Cu3Au-type Ni3In: calculated and measured properties

Lattice constant a: calculated: PBEsol 3.683 Å; r2SCAN 3.699 Å; PBE 3.744 Å | lab: 3.75 Å (powder)